Compound; Symmetry; System; Functional; Remark; Formation energy [eV per atom]; measured
Sn3Si5; Pm; -; MACE-MPA-0 (machine-learned potential); -; 0.12; -
GaAlIn3Sb5; Cm; -; PET-OMAD-S (machine-learned potential); -; -0.09; -
Li4SrCTe; R3m; -; PBE; -; -0.20; -
Mo2SSe3; C2/m; atomically thin sheet, 1 layer thick; SevenNet-0+D3(BJ) (machine-learned potential); -; -0.72; -
Ga6As5Sb; R3; -; PBE; doubtful: it includes the strain energy of another functional's geometry; -0.28; -
C15 Ni2Y; -; -; vdW-DF-C09; -; -0.45; -
beta-Li3PO4; -; -; PBEsol; -; -2.49; formation enthalpy -2.715 eV/atom (powder, 298.15 K, evaluated thermochemical data)
Pb2PF; R-3m; -; PBE; -; -0.83; -
In2SeS; P6_3mc; -; r2SCAN+D3(BJ); doubtful: it includes the strain energy of another functional's geometry; -0.71; -
vacancy-ordered double perovskite TiRb2Cl6; -; -; r2SCAN; -; -2.11; formation enthalpy -1767 kJ/mol
MoW2Ge2Si4; Fmm2; -; r2SCAN+SOC; doubtful: it includes the strain energy of another functional's geometry; -0.19; -
SiGeN2O; Cc; -; WC; doubtful: it includes the strain energy of another functional's geometry; -1.12; -